DFT results

* tetragonal iridium oxide (IrO2) (P4_2/mnm), ε_[100] = +2%, uniaxial: rev-vdW-DF2 V/N 10.8 Å³ per atom; vs measured: unstrained IrO2 (P42/mnm): volume 10.68 Å³/atom (diffraction)
* orthorhombic Sc3As2S (Immm), (100) in-plane biaxial strain of -2%: MS0 V/N 19.2 Å³ per atom
* La2Hf2O7 (C2/m): r2SCAN V/N 17.9 Å³ per atom
* orthorhombic KSnH (Ama2), (001) in-plane biaxial strain of -2%: HSE06 V/N 27.6 Å³ per atom
* trigonal CaMg2P2O8 (P-3): optPBE-vdW V/N 13.7 Å³ per atom
* orthorhombic Be2Hg2STe3 (Pmm2): r2SCAN V/N 26.2 Å³ per atom
* Hg2AlGa3Se4 (Cm): r2SCAN V/N 27.8 Å³ per atom
* Bi2VSbO8 (I-4), at 5 GPa: CHGNet 0.3.0 (machine-learned potential) V/N 13.0 Å³ per atom
* stannite Cu2HgSiTe4: HSE06 V/N 28.2 Å³ per atom
* monoclinic Ca4LaB3O10 (Cm): MACE-MPA-0 (machine-learned potential) V/N 13.3 Å³ per atom; vs measured: volume 13.01 Å³/atom (diffraction)
* orthorhombic Sr4SbCl5 (Immm): rMS-RPBEl V/N 35.1 Å³ per atom
* zinc-blende CdTe (F-43m), +1% uniaxial strain along [111]: r2SCAN V/N 35.4 Å³ per atom; vs measured: unstrained CdTe (F-43m): volume 34.01 Å³/atom (diffraction)
* rhombohedral TiVC2 (R-3m): PBEsol V/N 9.3 Å³ per atom
* tetragonal Sc4Zr (I4/m): r2SCAN V/N 24.4 Å³ per atom
* monoclinic AgHg2GaSe2S2 (Cm): HISS V/N 25.4 Å³ per atom
* trigonal In4N3As (P3m1), ε_[0001] = -3.6%, uniaxial: HISS V/N 17.4 Å³ per atom
* rhombohedral tin disulfide (SnS2) (R-3m), (0001) in-plane biaxial strain of +0.8%: rVV10 V/N 23.8 Å³ per atom
* MgZn4S3Se2 (R3m), +3.6% uniaxial strain along [1-100]: r2SCAN V/N 21.8 Å³ per atom
* InGa3Sb2As2 (Pmm2): r2SCAN V/N 27.1 Å³ per atom
* CdRhF6 (R-3): SevenNet-l3i5 (machine-learned potential) V/N 14.7 Å³ per atom
* tetragonal magnesium germanium phosphide (MgGeP2) (P-4m2): PET-OMat-S (machine-learned potential) V/N 22.5 Å³ per atom
* orthorhombic GaAl3N3P (Amm2): HISS V/N 12.6 Å³ per atom
* tetragonal Hf4Ge4SeS3 (I4mm): PET-OMat-S (machine-learned potential) V/N 17.9 Å³ per atom
* Pt2PdGa (Fmmm): r2SCAN V/N 14.9 Å³ per atom